Computed values

crystal, symmetry, case, functional, remark, result, experiment
Se2W, -, atomically thin sheet, DFT-r2SCAN, -, ionization potential 5.3 eV, -
Ag2AlAsZn2, "P4mm, #99", -, DFT-PBEsol, -, theoretical band gap 0.0 eV, -
Zn3SiO5, P4/nmm, +1% biaxial strain in the (001) plane, PET-OMAD-S (machine-learned potential), -, "energy relative to the unstrained cell 1.271 meV/atom; mean in-plane stress, positive in tension 1.900 GPa", -
TaTe4W, -, atomically thin sheet, DFT (LDA), -, work function 5.0 eV, -
Ni7Si4, "P-6m2, #187", +0.5% biaxial strain in the (0001) plane, DFT-PBE, -, density of states within about 0.4 eV of the Fermi level 0.486 states/eV per atom, -
ordered SnS1.25Se0.75, "P3m1, #156", +0.8% biaxial strain in the (0001) plane, PBE+D3(BJ), -, strain normal to the (0001) plane -0.674 %, -
FeNbSe4, -, atomically thin sheet, vdW-DF, -, theoretical band gap 0.0 eV, -
Na6O8SnW, "P2, #3", +2.4% biaxial strain in the (001) plane, DFT-PBEsol, -, volume 13 Å³ per atom, -
BrCl2PSc2, "P2/m, #10", -, PET-OMat-S+D3(BJ) (machine-learned potential), -, lowest optical phonon at the zone centre (negative if imaginary) -62.90 cm⁻¹, -
CaCdSn, "P-62m, #189", -, DFT-PBE, -, density of states within about 0.2 eV of the Fermi level 0.121 states/eV per atom, -
As2Ga4NP, "Amm2, #38", -, DFT-PBEsol, -, lattice constant a 3.764 Å; lattice constant b 7.539 Å; lattice constant c 10.65 Å; density 5.204 g/cm³; mean distance to the nearest neighbour 2.194 Å, -
CInN2, "P63/mmc, #194", -, DFT-PBEsol, doubtful, density of states within about 0.2 eV of the Fermi level 0.230 states/eV per atom, -
BaSnTi2O6, Pmm2, -, DFT-PBE, -, volume 15 Å³ per atom, -
GeSSb2Te3, -, atomically thin sheet, DFT-r2SCAN, doubtful, ionization potential 4.5 eV, -
ordered MoS0.25Se1.75, "Pm, #6", -0.75% biaxial strain in the (001) plane, GFN1-xTB (tight binding), doubtful: it relaxed to a cell whose proportions differ from the given one's by over 8%, mean electron mass 1.06 electron masses, -
FeNbO4, "Cmmm, #65", -, CHGNet 0.3.0 (machine-learned potential), not the ground state, volume 12 Å³ per atom, FeNbO4 (P2/c): volume = 10.82 Å³/atom (diffraction)
O12Ru2Sr6Zn, "C2/m, #12", +0.75% biaxial strain in the (001) plane, DFT-PBE, -, longest distance from Zn to its first shell of neighbours 2.100 Å; strain normal to the (001) plane -0.606 %, -
Ag3AsCa3P2, "P3, #143", -, DFT-PBEsol, -, bulk modulus 75 GPa, -
C2CaHfNi2, "P-4m2, #115", -, DFT (LDA), -, energy of formation -0.3 eV per atom, -
In5Bi3, I4/mcm, at 1 GPa, DFT-r2SCAN, -, density of states within about 0.4 eV of the Fermi level 0.459 states/eV per atom, -
LaO3Sc, "P3m1, #156", -, DFT (LDA), -, theoretical smallest direct gap 3.765 eV, LaO3Sc (Pnma): band gap = 6.0 eV (onset of optical conductivity)
O8SiTiZr2, "Cmmm, #65", -, DFT-PBE, doubtful, mean electron mass 1.57 electron masses, -
Hf4MnZr3, "Pmm2, #25", +2.25% shear strain between [001] and [010], BLYP, -, net moment 0.4 μB per atom, -
Al3Ga2InN6, "Cm, #8", -2.4% biaxial strain in the (010) plane, DFT-PBE, -, lattice constant a 11.64 Å; lattice constant b 3.277 Å; lattice constant c 7.476 Å; density 5.057 g/cm³; mean distance to the nearest neighbour 1.907 Å; shortest distance from Ga to its first shell of neighbours 1.916 Å, -